First-principles data

- Sr2GeSe4 [P2_1/m, No. 11]: HSE06 computed band gap Eg 2.35 eV [measured: Sr2GeSe4 (Ama2): band gap 2.0 eV (optical)]
- Zr-Sn compound ZrSn6 [Fm-3m, No. 225], fixed ZrIn6 cell: PBEsol (remark: doubtful: the k-mesh, or the interpolation on it, may be too coarse) density of electronic states g(E) within roughly 0.2 eV on either side of the Fermi level 0.665 states/eV per atom
- γ-CsPbI3 [Pnma, No. 62], under biaxial strain of +1% in the (001) plane: MACE-MPA-0 (machine-learned potential) (remark: without LO-TO splitting) highest Γ-point phonon frequency 123 cm⁻¹
- LaInSb2Te6 [Imm2, No. 44]: r²SCAN formation energy from the elements -0.44 eV atom⁻¹